Simulation summary

formula & symmetry & functional & remark & E$_{form}$ [eV per atom] & lab value \\
\hline
CoCa$_{3}$O$_{6}$ & Fm$\bar{3}$m & SCAN & - & -2.13 & - \\
Pt$_{2}$VSe$_{3}$Te$_{3}$ & P31m & rev-vdW-DF2 & - & -0.35 & - \\
C16H8Te3 & P212121 & r2SCAN+rVV10 & - & 0.19 & - \\
SnInCo & F$\bar{4}$3m & HSE & - & 0.17 & - \\
AlRu$_{5}$Nb$_{2}$ & Pmmm & PET-OMat-S (machine-learned potential) & - & -0.25 & - \\
SnP$_{2}$O$_{6}$F$_{2}$ & P$\bar{3}$ & rev-vdW-DF2 & - & -2.29 & - \\
Pt3Mg & I4/mmm & TM & doubtful: it includes the strain energy of another functional's geometry & -0.42 & Pt3Mg (Pm-3m): formation enthalpy = -178 kJ/mol, or -0.4612 eV/atom (powder, 298 K, solution calorimetry in tin) \\
ZnRh$_{2}$Hf$_{2}$ & P4/mbm & GGA-PBEsol & - & -0.62 & - \\